Computed values

HfNbCSn (P63mc) was studied in GGA-PBEsol, where its elastic modulus C33 equals 281.2 GPa, its elastic modulus C44 equals 111.2 GPa, its Poisson's ratio νH in the Hill approximation equals 0.292, its vL (polycrystal) equals 5.111 km s⁻¹, its vt (polycrystal) equals 2.771 km s⁻¹ and its elastic-constant Debye temperature TD equals 364.4 K.
NiAu3 (P63/mmc) was studied in HSE06 (remark: doubtful: it includes the strain energy of another functional's geometry), where its energy relative to the P4/mmm phase equals 48.32 meV atom⁻¹.
Within HSE03, PdAlSn (F-43m) is found to have a wavenumber of the lowest-lying optical phonon at the Brillouin zone centre (negative if imaginary) of 172.3 cm⁻¹.
Within EAM (force field), chi-WCo3 (uniaxial ε_[0001] = -3%, ε⊥ = 0) is found to have a strain energy of 13.27 meV atom⁻¹ and an axial stress under uniaxial loading (tensile positive) of -12.19 GPa.
Within optPBE-vdW, Rh3PdGa2 (P2/m) is found to have a volume of 14 Å³/atom.
Within GGA-PBEsol, LaTaN2O (Pmc21) is found to have a static relative permittivity of 90. Experimentally, LaTaN2O (alloy, C2/m) has a static permittivity of 200.
Within GGA-PBEsol, BaMgZn2 (Fm-3m) is found to have an elastic modulus C44 of 9.29 GPa, a Drude ħω_p (rms average over x, y and z) of 3.366 eV, an orientation-averaged ρλ product of 21.54 10⁻¹⁶ Ω m², a Poisson's ratio νH in the Hill approximation of 0.356, a vL (polycrystal) of 3.178 km s⁻¹ and a vt (polycrystal) of 1.504 km s⁻¹.
BaSrBi2O2Te3 (Cm) was studied in r²SCAN, where its formation energy from the elements equals -1.5 eV atom⁻¹.
Within r²SCAN, Nb11Os (Immm) (at 6 GPa) is found to have a longest Os–X distance (X = first-shell neighbor) of 2.790 Å and a change in cell volume of -2.941 %.
Within non-SCC DFTB (tight binding), w-BN (shear strain of +3.38% between the [1-100] and [11-20] directions) (remark: without LO-TO splitting) is found to have a maximum zone-center phonon frequency (no LO-TO splitting) of 975 cm⁻¹. Experiment gives unstrained BN (hexagonal, AA' stacking, P63/mmc) a highest zone-centre phonon of 1366 cm⁻¹ (Raman spectroscopy).
Within GGA-PBEsol, Cs2AgTaSe4 (Fddd) (-1% uniaxial strain along [010]) is found to have a longest Ag–X distance (X = first-shell neighbor) of 2.613 Å and a mean transverse normal strain of 0.268 %.
Within SevenNet-l3i5 (machine-learned potential), TaV2C (Cmcm) is found to have a wavenumber of the lowest-lying optical phonon at the Brillouin zone centre (negative if imaginary) of 85.02 cm⁻¹.
Ba3SrCa2S6 (Cm) was studied in HSE06 (remark: doubtful), where its electron effective mass m* equals 0.43 mₑ.
Within HSE06, BaAg2HfSe3S (P1) is found to have a computed min. direct gap of 2.215 eV.
Ag5Al (P-62m) was studied in r²SCAN, where its near-Fermi-level density of states (DOS, window half-width ≈ 0.2 eV) equals 0.254 states/eV per atom, its Drude ħω_p (rms average over x, y and z) equals 7.599 eV, its bare in-plane plasma frequency ωp,ab equals 7.085 eV, its unscreened plasma frequency along c equals 8.534 eV, its orientation-averaged ρλ product equals 10.94 10⁻¹⁶ Ω m² and its resistivity–mean free path product in the basal plane equals 12.13 10⁻¹⁶ Ω m².
pyrochlore Lu2V2O7 (Fd-3m) was studied in r²SCAN, where its total magnetic moment per atom equals 0.2 μB/atom. Measurements on it find a net moment of 0.176 μB/atom (at 5 K, by magnetisation measurements, on a polycrystal).